DFT results

We ran DFT (LDA) on Cd2SeTe in R-3m (lattice fixed to that of Sn2SeTe) and found that its electronic DOS in a window of about ±0.2 eV centered on the Fermi energy is 0.406 states/eV per atom and its average Fermi velocity is 4.145 10⁵ m/s. When AuZn in Fd-3m (lattice fixed to that of LiZn) is calculated with DFT-PBE, the electronic DOS in a window of about ±0.2 eV centered on the Fermi energy is 0.231 states/eV per atom and the average Fermi velocity is 14.59 10⁵ m/s. We ran DFT-PBE on AuCuSnBi in P3m1 and found that its electronic DOS in a window of about ±0.2 eV centered on the Fermi energy is 0.448 states/eV per atom. We ran DFT-PBEsol on AsSbSeTe2 in Imm2 and found that its electronic DOS in a window of about ±0.2 eV centered on the Fermi energy is 0.601 states/eV per atom. When InLiO in P4/mmm is calculated with AM05, the electronic DOS in a window of about ±0.2 eV centered on the Fermi energy is 0.154 states/eV per atom. We ran revTPSS on KSrNbSbO6 in F-43m and found that its electronic DOS in a window of about ±0.2 eV centered on the Fermi energy is 0.161 states/eV per atom. When TaNbRu5Co in Immm (-1.5% axial strain in the [100] direction) is calculated with DFT-PBE, the electronic DOS in a window of about ±0.2 eV centered on the Fermi energy is 1.137 states/eV per atom, the strain-induced change in total energy is 3.484 meV/atom and the uniaxial tensile stress (negative in compression) is -5.229 GPa. When MoReS4 in P-6m2 is calculated with DFT-PBEsol, the electronic DOS in a window of about ±0.2 eV centered on the Fermi energy is 0.560 states/eV per atom. We ran DFT-PBE on FeNiB2 in Amm2 (-1.5% axial strain in the [100] direction) and found that its electronic DOS in a window of about ±0.2 eV centered on the Fermi energy is 0.378 states/eV per atom, its average Fermi velocity is 3.523 10⁵ m/s, its spin polarization ratio near the Fermi energy is 7.77 %, its max. atomic spin moment ms is 1.220 μ_B, its strain-induced change in total energy is 1.705 meV/atom and its uniaxial tensile stress (negative in compression) is -4.596 GPa. When V3Pt in Pm-3n is calculated with DFT (LDA), the electronic DOS in a window of about ±0.2 eV centered on the Fermi energy is 1.322 states/eV per atom. When Sb2V2P3Cl3 in Pmm2 (at 0.5 gigapascals) is calculated with AM05, the electronic DOS in a window of about ±0.2 eV centered on the Fermi energy is 0.709 states/eV per atom, the spin polarization ratio near the Fermi energy is 40.59 % and the max. atomic spin moment ms is 1.799 μ_B. We ran rev-vdW-DF2 on WTiS2Se2 in P3m1 and found that its electronic DOS in a window of about ±0.2 eV centered on the Fermi energy is 0.325 states/eV per atom. We ran DFT-r2SCAN on RuCuCo in Imm2 (on the lattice of RuIrCo) and found that its electronic DOS in a window of about ±0.2 eV centered on the Fermi energy is 0.811 states/eV per atom, its average Fermi velocity is 3.180 10⁵ m/s, its spin polarization ratio near the Fermi energy is -23.77 % and its max. atomic spin moment ms is 2.045 μ_B. When LiIrAu in Imma is calculated with BLYP, the electronic DOS in a window of about ±0.2 eV centered on the Fermi energy is 0.398 states/eV per atom. We ran DFT-PBEsol on NbTi3Si2Ge2 in Pmmm (at 2.5 gigapascals) and found that its electronic DOS in a window of about ±0.2 eV centered on the Fermi energy is 0.602 states/eV per atom. When YFe2Si2 in I4/mmm ((001) plane strained biaxially by -1%) is calculated with DFT-PBEsol, the electronic DOS in a window of about ±0.2 eV centered on the Fermi energy is 0.986 states/eV per atom, the strain-induced change in total energy is 2.395 meV/atom and the ⟨σ∥⟩ (tension positive) is -2.388 GPa. When AuP2Cl in Cmcm (at 1.5 gigapascals) is calculated with DFT-PBE (remark: doubtful), the electronic DOS in a window of about ±0.2 eV centered on the Fermi energy is 0.312 states/eV per atom. We ran PW91 on PbZnS2 in P-6m2 and found that its electronic DOS in a window of about ±0.2 eV centered on the Fermi energy is 0.127 states/eV per atom. When unstrained NaMnP (P4/nmm) is measured, the ordered moment is 3.63 μB (for Mn, at 15 K, by neutron diffraction). We ran DFT-PBEsol on NaMnP in P4/nmm (-1.5% biaxial strain parallel to (100), zero out-of-plane strain) and found that its electronic DOS in a window of about ±0.2 eV centered on the Fermi energy is 0.492 states/eV per atom, its spin polarization ratio near the Fermi energy is -30.44 %, its max. atomic spin moment ms is 1.287 μ_B, its strain-induced change in total energy is 2.314 meV/atom and its ⟨σ∥⟩ (tension positive) is -1.721 GPa. When Hg2PF in R3m (at 1.5 gigapascals) is calculated with optB88-vdW, the electronic DOS in a window of about ±0.2 eV centered on the Fermi energy is 0.209 states/eV per atom. We ran DFT (LDA) on WPt in Pmma (lattice fixed to that of WAg) and found that its electronic DOS in a window of about ±0.2 eV centered on the Fermi energy is 0.624 states/eV per atom and its average Fermi velocity is 4.286 10⁵ m/s. When MnP-type tungsten phosphide in Pnma is calculated with LDA (VWN), the electronic DOS in a window of about ±0.2 eV centered on the Fermi energy is 0.424 states/eV per atom. When B1 yttrium monoselenide ((001) plane strained biaxially by +2.4%) is calculated with DFT-PBEsol, the electronic DOS in a window of about ±0.2 eV centered on the Fermi energy is 0.511 states/eV per atom, the average Fermi velocity is 8.082 10⁵ m/s, the strain-induced change in total energy is 16.97 meV/atom and the ⟨σ∥⟩ (tension positive) is 4.731 GPa. We ran DFT (LDA) on Pb2TiVO6 in P4/mmm and found that its electronic DOS in a window of about ±0.2 eV centered on the Fermi energy is 0.286 states/eV per atom.